{"formula": "GdNi2B2C", "sg": "I4/mmm", "xc": "PBEsol", "remark": "without LO-TO splitting", "top zone-centre optical mode [cm-1]": 1284}
{"formula": "AlB2P2Sb", "sg": "P3m1", "xc": "HSE06", "remark": "without LO-TO splitting", "top zone-centre optical mode [cm-1]": 723}
{"formula": "Cd3Hg2Zn3S8", "sg": "P3m1", "xc": "r2SCAN", "remark": "without LO-TO splitting", "top zone-centre optical mode [cm-1]": 335}
{"formula": "ZnO", "sg": "F-43m", "case": "-1.2% uniaxial strain along [001]", "xc": "HSE06", "remark": "without LO-TO splitting", "top zone-centre optical mode [cm-1]": 391, "experimental value": "unstrained ZnO (P63mc): highest zone-centre phonon = 551.7 cm⁻¹ (single crystal, 10 K, inelastic neutron scattering)"}
{"formula": "SrHfO3", "sg": "Imma", "xc": "PET-OMat-S (machine-learned potential)", "remark": "without LO-TO splitting", "top zone-centre optical mode [cm-1]": 796}
{"formula": "Ge3Si2", "sg": "R-3m", "case": "+4.5% biaxial strain in the (0001) plane, other dimensions held", "xc": "r2SCAN", "remark": "without LO-TO splitting", "top zone-centre optical mode [cm-1]": 423}
{"formula": "LaAg2", "sg": "I4/mmm", "xc": "r2SCAN", "remark": "without LO-TO splitting", "top zone-centre optical mode [cm-1]": 132}
{"formula": "InAl4N4As", "sg": "R3m", "xc": "HSE06", "remark": "without LO-TO splitting", "top zone-centre optical mode [cm-1]": 775}
{"formula": "Mg2CdZn2Te5", "sg": "I-4m2", "xc": "r²SCAN+D4", "remark": "without LO-TO splitting", "top zone-centre optical mode [cm-1]": 300}
{"formula": "In3GaAs3Sb", "sg": "Pm", "case": "-0.75% uniaxial strain along [001]", "xc": "PBEsol", "remark": "without LO-TO splitting", "top zone-centre optical mode [cm-1]": 224}
{"formula": "CdSiF6", "sg": "R-3", "xc": "PBEsol", "remark": "without LO-TO splitting", "top zone-centre optical mode [cm-1]": 688}
{"formula": "InAl3P3As", "sg": "Pm", "xc": "MACE-MPA-0 (machine-learned potential)", "remark": "without LO-TO splitting", "top zone-centre optical mode [cm-1]": 415}
{"formula": "BaEu4Na", "sg": "P4/mmm", "xc": "r2SCAN", "remark": "without LO-TO splitting", "top zone-centre optical mode [cm-1]": 122}
{"formula": "SnMo2S5Se", "sg": "Cm", "case": "-2% biaxial strain in the (001) plane", "xc": "rVV10", "remark": "without LO-TO splitting", "top zone-centre optical mode [cm-1]": 430}
{"formula": "Zn2HgSe2Te", "sg": "Cm", "case": "+1.5% shear strain between [100] and [010]", "xc": "PBEsol", "remark": "without LO-TO splitting", "top zone-centre optical mode [cm-1]": 209}
{"formula": "hcp Ru", "sg": "P63/mmc", "case": "+3% uniaxial strain along [0001]", "xc": "LDA", "remark": "without LO-TO splitting", "top zone-centre optical mode [cm-1]": 227}
{"formula": "Li2CdGeS3Se", "sg": "Cm", "xc": "PBEsol", "remark": "without LO-TO splitting", "top zone-centre optical mode [cm-1]": 393}
{"formula": "CaMgTe2", "sg": "R-3m", "xc": "PET-OMAD-S (machine-learned potential)", "remark": "without LO-TO splitting", "top zone-centre optical mode [cm-1]": 250}
{"formula": "SrTiBr6", "sg": "R-3m", "xc": "rev-vdW-DF2", "remark": "without LO-TO splitting", "top zone-centre optical mode [cm-1]": 253}
{"formula": "Cd3HgSe4", "sg": "I-42m", "xc": "PBEsol", "remark": "without LO-TO splitting", "top zone-centre optical mode [cm-1]": 190}
{"formula": "Ra2ZnSeO6", "sg": "Fm-3m", "xc": "r2SCAN", "remark": "without LO-TO splitting", "top zone-centre optical mode [cm-1]": 586}
{"formula": "Hg4SSe3", "sg": "P-4m2", "xc": "PET-MAD-S 1.6 (machine-learned potential)", "remark": "without LO-TO splitting", "top zone-centre optical mode [cm-1]": 217}
{"formula": "Mg2C3", "sg": "C2/m", "case": "-1.5% biaxial strain in the (100) plane", "xc": "LDA", "remark": "without LO-TO splitting", "top zone-centre optical mode [cm-1]": 1755}
{"formula": "Ag2ZnGeSeTe3", "sg": "Cm", "xc": "PET-MAD-S 1.6 (machine-learned potential)", "remark": "without LO-TO splitting", "top zone-centre optical mode [cm-1]": 231}